Simulation summary

Task: estimate the r²SCAN result for TbGa3 intermetallic (space group P63/mmc).
Answer: high-energy cut-off of the phonon spectrum 26 meV

Q: What does HSE give for the magnesium vanadium tungsten oxide Mg2VWO6 (space group P1)?
A: The high-frequency dielectric constant is 5.18, the n is 2.28, the birefringence Δn is 0.271, the reflectance in the transparent region below the gap is 0.152 and the electronic polarisability is 14.6 Å³ per formula unit.

Task: estimate the r²SCAN result for Cu2CdSiS4 (space group Pmn21).
Answer: square root of the a-axis mean-square displacement of Si at 298 K 0.086 Å, r.m.s. amplitude of vibration of silicon parallel to the b axis at 298 K 0.086 Å, rms vibrational amplitude of silicon in the c direction at 298 K 0.083 Å, square root of the a-axis mean-square displacement of S at 298 K 0.096 Å, r.m.s. amplitude of vibration of sulfur parallel to the b axis at 298 K 0.097 Å and rms vibrational amplitude of sulfur in the c direction at 298 K 0.092 Å

Q: What does r²SCAN+SOC give for electron transport in ordered Mg0.75Hg0.25Se (space group P-43m)?
A: The maximum power factor divided by relaxation time at 600 K with a Seebeck coefficient magnitude of at least 100 μV/K is 4.6 ×10¹⁰ W/(m K² s) and the maximum power factor divided by relaxation time at 900 K with a Seebeck coefficient magnitude of at least 100 μV/K is 10 ×10¹⁰ W/(m K² s).

Task: estimate the r²SCAN result for the strontium nitride Sr2N (space group R-3m).
Answer: resistivity temperature coefficient α at 300 K 0.38 % per K, specific electrical resistance at 77 K 1.2 μΩ·cm, 8 nm wire resistivity at 300 K along the best of three axes 28 μΩ·cm, current-weighted electron mean free path at 300 K 45 nm, Drude scattering time τ at 300 K 85 fs and electronic heat conductivity λ_e at 300 K by the Wiedemann–Franz–Lorenz law 87 W m⁻¹ K⁻¹

Task: estimate the r²SCAN result for YOS (space group Cmce) (at 600 K).
Answer: phonon thermal conductivity in the a direction inside one 100 nm grain 1.4 W m⁻¹ K⁻¹, lattice thermal conductivity κ_L of an individual 100 nm crystallite along the b axis 3.9 W m⁻¹ K⁻¹ and lattice contribution to the thermal conductivity along c within one grain of size 100 nm 3.6 W m⁻¹ K⁻¹

Task: estimate the r²SCAN result for NaGeO(AsO4) (space group C2/c) (at 300 K).
Answer: κ_L,a 5.2 W m⁻¹ K⁻¹, b-axis lattice thermal conductivity 4.8 W m⁻¹ K⁻¹ and c-axis lattice thermal conductivity 6.9 W m⁻¹ K⁻¹

Q: What does r²SCAN+SOC give for electron transport in scandium indium sulfide ScInS2 (space group R3m) (remark: The undoped crystal's own electrons and holes change the coefficient by 10 μV/K or more up to 10¹⁸ per cm³ at 600 K and up to 10¹⁹ at 900 K, and the second set's often at heavier doping and lower temperature too. Those values hang on the gap, and on giving electrons and holes the same relaxation time. r2SCAN usually makes a gap too narrow. HSE06 gives these bands a gap of 0.88 eV)?
A: The thermopower S with 1e+18 carriers/cm³ at 300 K is -525 μV/K, the thermopower S with 1e+19 carriers/cm³ at 300 K is -329 μV/K, the thermopower S with 1e+20 carriers/cm³ at 300 K is -148 μV/K and the thermopower S with 1e+21 carriers/cm³ at 300 K is -52 μV/K.

Task: estimate the r²SCAN and r²SCAN+rVV10 result for BaS3 (space group P-421m).
Answer: ordinary refractive index 2.417 and refractive index n_c (E ∥ c) 2.267

Q: What does r²SCAN give for the calcium magnesium titanium oxide CaMg2Ti2O7 (space group Cmc21)?
A: The maximum phonon wavenumber is 792 cm-1, the maximum ω_LO(Γ) is 792 cm-1, the DOS-weighted average phonon frequency ω_av is 372 cm-1, the equivalent Debye temperature for the first phonon frequency moment is 713 K, the maximum phonon gap is 0 cm-1 and the zero-point vibrational energy (ZPVE) is 69.1 meV/atom.

Task: estimate the r²SCAN result for 10H-SiC (space group P3m1) (remark: without LO-TO splitting).
Answer: highest-frequency Γ mode without LO–TO splitting 965 cm-1
In the lab, SiC (3-layer polytype, F-43m) shows a highest zone-centre phonon of 795 cm⁻¹ (Raman).

Task: estimate the r²SCAN+rVV10 result for the copper gallium telluride CuGaTe2 (space group R3m) (at 300 K).
Answer: median mean free path Λ of thermal energy carriers 95 nm, median v_g (heat carriers) 1.9 km s⁻¹ and τ_median of heat-conducting phonons 54 ps